Zr3O in P6322, -1% biaxial strain in the (0001) plane | SevenNet-l3i5 (machine-learned potential) | volume 18 Å³/atom; vs experiment: unstrained Zr3O (R-3c): volume = 17.83 Å³/atom (diffraction)
ordered Sn<sub>0.3</sub>Ge<sub>0.4</sub>Si<sub>0.3</sub> in Imm2, orthorhombic | vdW-DF2 | theoretical bandgap energy 0.0 eV